Crystal & Symmetry & System & Method & Remark & Result & observed \\
\hline
Ti3AlC2 & P63/mmc & +1.5% biaxial strain in the (0001) plane, other dimensions held & PBEsol & - & ⟨d$_{NN}$⟩ 2.235 Å; minimum first-shell coordination distance d$_{min}$ of C 2.076 Å; maximum first-shell bond length around carbon 2.199 Å & - \\
orthorhombic iron tetraboride & - & biaxial ε$_{∥}$ = +3%, (010) plane & PBE & - & mean density of states in a window of roughly ±0.2 eV centred on E$_{F}$ 0.313 states/eV per atom & - \\
Rb2Ge2Cl3I3 & Pmmm & - & rev-vdW-DF2 & - & formation energy -1.26 eV per atom & - \\
TiSiO4 & P63mc & +0.5% biaxial strain in the (0001) plane & MACE-MPA-0+D3(BJ) (machine-learned potential) & - & E(ε) − E(0) 0.477 meV atom⁻¹; half-trace of the in-plane stress tensor (compression negative) 0.738 GPa & - \\
rock-salt YSb & Fm-3m & at 1.5 GPa & PBE & - & mean density of states in a window of roughly ±0.2 eV centred on E$_{F}$ 0.144 states/eV per atom & - \\
γ-indium monoselenide & R3m & [11$\bar{2}$0] axis strained uniaxially by +1% & PBE+D3 & - & volume per atom 30.3 Å³/atom & - \\
cubic HfNi$_{4}$Sn & F$\bar{4}$3m & biaxial ε$_{∥}$ = +1%, (001) plane & PET-OMAD-S (machine-learned potential) & - & volume per atom 13.3 Å³/atom & - \\
PdNi3Si4 & Pm & -3% biaxial strain in the (001) plane & PBE & - & mean density of states in a window of roughly ±0.2 eV centred on E$_{F}$ 0.311 states/eV per atom & - \\
InGa6N2Sb5 & R3m & - & PBEsol & - & density 5.725 g/cm3; ⟨d$_{NN}$⟩ 2.382 Å; a-axis lattice constant 4.077 Å; lattice constant c 70.72 Å; mean N-site bond distance (CN = 4) 2.269 Å & - \\
monoclinic HfTi$_{2}$VSe$_{8}$ & P2 & - & PBE & - & formation energy -0.85 eV per atom & - \\
W2GeSi3 & I41md & -1% uniaxial strain along [001] & r²SCAN & - & a-axis lattice constant 4.595 Å; lattice constant c 15.62 Å; density 10.56 g/cm3; ⟨d$_{NN}$⟩ 2.581 Å; minimum first-shell coordination distance d$_{min}$ of Si 2.546 Å; maximum first-shell bond length around silicon 2.670 Å & - \\
BeGa2O4 & P21/m & +2.4% biaxial strain in the (001) plane & WC & - & volume per atom 11.7 Å³/atom & - \\
cubic Pt$_{7}$Ag & Fm$\bar{3}$m & - & PBE & - & mean density of states in a window of roughly ±0.2 eV centred on E$_{F}$ 1.312 states/eV per atom & - \\
orthorhombic AuInSn & Amm2 & [001] axis strained uniaxially by +2% & PET-OMAD-S (machine-learned potential) & - & volume per atom 24.1 Å³/atom & - \\
chalcopyrite ZnSnP2 & I-42d & - & PBE & - & volume per atom 23.7 Å³/atom & - \\
rhombohedral ordered Ge$_{0.25}$Si$_{0.75}$ & R3m & +2% (0001) biaxial strain, out-of-plane dimension fixed & LDA & - & lowest zone-centre optic mode frequency (negative when imaginary) 96.87 cm-1 & - \\
monoclinic FeCo$_{2}$Pd$_{5}$ & Pm & - & EAM (force field) & - & volume per atom 13.6 Å³/atom & - \\
trigonal TiPt$_{2}$Se$_{6}$ & P$\bar{3}$m1 & biaxial ε$_{∥}$ = +2.4%, (0001) plane & PBE+D3(BJ) & - & (0001) out-of-plane strain -2.561 % & - \\
monoclinic Si$_{2}$GeN$_{4}$ & P2$_{1}$/m & - & PBE & - & harmonic mean of the directional hole effective masses 1.089 mₑ & - \\
GeSi5N8 & Pm & -3% biaxial strain in the (010) plane & rev-vdW-DF2 & - & calculated band-gap energy 3.60 eV & - \\
TaSi2C3 & P3m1 & -0.5% biaxial strain in the (0001) plane & LDA & - & calculated band-gap energy 0.00 eV & - \\
rhombohedral Sb$_{2}$SeTe$_{2}$ & R3m & [1$\bar{1}$00] axis strained uniaxially by +1% & HSE06 & - & calculated band-gap energy 0.26 eV & unstrained Sb2SeTe2 (alloy, R-3m): band gap = 0.42 eV (98 K, FTIR) \\
tetragonal NbZrCN & P4/mmm & - & PBEsol & - & volume per atom 11.4 Å³/atom & - \\
yttrium(III) sulfide (Y$_{2}$S$_{3}$) & - & isolated sheet & PBE & - & calculated band-gap energy 2.57 eV & - \\
monoclinic zirconium diselenide (ZrSe$_{2}$) & P2$_{1}$/c & - & PBEsol & - & volume per atom 22.7 Å³/atom & - \\
trigonal HfMo$_{2}$CN$_{2}$ & P3m1 & - & PET-OMat-S (machine-learned potential) & without LO-TO splitting & ω$_{max}$(Γ) 660 cm-1 & - \\
Eu3Ru2Ge3 & Cmcm & - & PBE+U & - & magnetic moment per atom 2.68 μB/atom & - \\
monoclinic Si$_{6}$C$_{5}$Ge & Cm & biaxial ε$_{∥}$ = -4.5%, (010) plane & PBE & - & mean density of states in a window of roughly ±0.4 eV centred on E$_{F}$ 0.051 states/eV per atom & - \\
In2PSb & R-3m & on the lattice of In2AsSb & PBE & - & mean density of states in a window of roughly ±0.2 eV centred on E$_{F}$ 0.547 states/eV per atom; Fermi velocity averaged over the Fermi surface 7.252 10⁵ m/s & - \\
TaTi3Si2Ge2 & Pmmm & -3% biaxial strain in the (100) plane & MACE-MPA-0 (machine-learned potential) & - & volume per atom 15.4 Å³/atom & - \\
trigonal ordered Mg$_{0.5}$Zn$_{0.5}$Se & P3m1 & - & r2SCAN+D3(BJ) & - & harmonic mean of the directional hole effective masses 0.424 mₑ & - \\
cubic strontium fluoride & - & biaxial ε$_{∥}$ = -1.2%, (110) plane & MACE-MPA-0 (machine-learned potential) & - & E(ε) − E(0) 1.826 meV atom⁻¹; half-trace of the in-plane stress tensor (compression negative) -1.461 GPa & - \\